DFT results

Task: estimate the GGA-PBEsol result for Fe2Pt2PdNi2 [C2/m, #12] (-0.5% [001] uniaxial strain).
Answer: longest distance from Pd to its first shell of neighbours 2.672 Å and mean transverse strain 0.190 %

Q: What does GGA-PBEsol give for Mg2GdPd [I4/mmm, #139]?
A: The magnetic moment is 0.00 μB/atom.

Q: What does PBEsol+SOC give for corundum-type V2O3 [R-3c] (-1% biaxial strain in the (11-20) plane)?
A: The magnetic moment is 0.49 μB/atom.

Q: What does r²SCAN give for Ti6Fe5Al [Immm]?
A: The density of states within about 0.4 eV of the Fermi level is 0.709 states/eV per atom.

Q: What does GGA-PBEsol give for Hg2Sn2SeTe3 [C2/m, #12]?
A: The density of states within about 0.2 eV of the Fermi level is 0.368 states/eV per atom.

Task: estimate the r²SCAN+D3(BJ) result for CaPbTeO6 [P312].
Answer: electron effective mass 0.42 m_e

Task: estimate the PBEsol+DMFT result for VWB4 [Pmmm, #47].
Answer: largest lasting moment of a d shell in the paramagnet 0.255 μB, largest instantaneous moment of a d shell 1.810 μB and mass enhancement of the quasiparticles 1.175

Q: What does r²SCAN give for Sr2MgHg3 [Cm]?
A: The density is 7.761 g/cm³, the mean distance to the nearest neighbour is 3.059 Å, the lattice constant a is 11.65 Å, the lattice constant b is 5.027 Å, the lattice constant c is 7.967 Å and the β of the conventional cell is 132.7 °.

Q: What does r²SCAN give for Pt2Co2GeSi3 [Pm, #6]?
A: The volume is 13.5 Å³/atom.

Q: What does CHGNet 0.3.0+D3(BJ) (machine-learned potential) give for δ-GaSe?
A: The volume is 23.8 Å³/atom.
When it is measured, the volume is 24.41 Å³/atom (diffraction).

Q: What does r²SCAN give for NbCo4Al3 [P4/mmm]?
A: The theoretical band gap is 0.00 eV.

Task: estimate the GLLB-SC result for Li9BiSb2 [Immm] (+1.5% biaxial strain in the (001) plane).
Answer: theoretical smallest direct gap 1.557 eV

Q: What does HSE give for Na3GaI4 [I4/mmm, #139] (+3% [110] uniaxial strain)?
A: The volume is 35.4 Å³/atom.

Q: What does PBEsol+U give for a sheet of WNI?
A: The work function is 3.40 eV.

Task: estimate the revPBE0 result for β-cristobalite SiO2 [I-42d] (+2.25% shear strain between [100] and [001]).
Answer: theoretical band gap 8.42 eV
Experimentally, unstrained SiO2 (phase not stated) has a band gap of 9.0 eV (300 K).

Task: estimate the GGA-PBEsol result for K2SrSb2O7 [I4/mmm, #139].
Answer: electron effective mass 0.35 m_e

Q: What does r²SCAN give for A15 V3Rh?
A: The lattice constant a is 4.753 Å, the density is 7.912 g/cm³ and the mean distance to the nearest neighbour is 2.446 Å.
Experiment gives V3Rh (Pm-3n) a = 4.767 Å (diffraction).

Q: What does MACE-MPA-0 (machine-learned potential) give for Sr4As2ClBr [P1, #1]?
A: The bulk modulus is 28 GPa.

Q: What does vdW-DF-cx give for BaIr2Ga5 [Immm, #71]?
A: The formation energy is -0.48 eV/atom.

Task: estimate the r²SCAN result for Zr5Co [Cmmm, #65].
Answer: volume 20.8 Å³/atom

Task: estimate the SevenNet-0 (machine-learned potential) result for LiBa2AgP2 [P-6m2, #187] (remark: without LO-TO splitting).
Answer: highest zone-center phonon 327 cm-1

Task: estimate the HSE result for InAl6P7 [R3m, #160] (-1% [11-20] uniaxial strain).
Answer: theoretical band gap 1.64 eV

Task: estimate the DFT-LDA result for Y3NiAl3Ge2 [P-62m, #189].
Answer: volume 18.3 Å³/atom
In the lab, it shows a volume of 19.31 Å³/atom (diffraction).

Q: What does DFT-LDA give for BaAg2SnSe3Te [P1, #1]?
A: The volume is 27.4 Å³/atom.

Task: estimate the GGA-PBEsol result for FeCo2Ni2Pt [Amm2] (Amm2 order with 50% unlike pairs).
Answer: magnetic moment 1.26 μB/atom

Q: What does DFT-LDA give for Na2PdNiO4 [P2/m, #10] (++− spin pattern)?
A: The density of states within about 0.4 eV of the Fermi level is 0.431 states/eV per atom, the spin polarisation near the Fermi level is 10.20 %, the largest spin moment on one atom is 1.369 μB and the energy relative to the parallel start is 14.36 meV per Ni atom.

Q: What does HSE give for AuInSe2 [R-3m, #166]?
A: The theoretical smallest direct gap is 1.059 eV.

Task: estimate the HSE06+D3 result for C4H20Cl6Ir2O6 [P-1, #2].
Answer: longest distance from C to its first shell of neighbours 1.091 Å

Q: What does DFT-LDA give for MgGe3S2Se2 [R-3m, #166] (remark: doubtful)?
A: The electron effective mass is 0.17 m_e.

Task: estimate the rev-vdW-DF2 result for In2Mg2O5 [P-3m1, #164].
Answer: formation energy -2.10 eV/atom

Q: What does DFT-LDA give for CrP2 [P-6m2, #187]?
A: The bulk modulus is 156 GPa.

Task: estimate the r²SCAN+rVV10 result for In2BAl2N5 [I-4m2, #119] (remark: doubtful).
Answer: hole mass (harmonic mean over directions) 0.496 m_e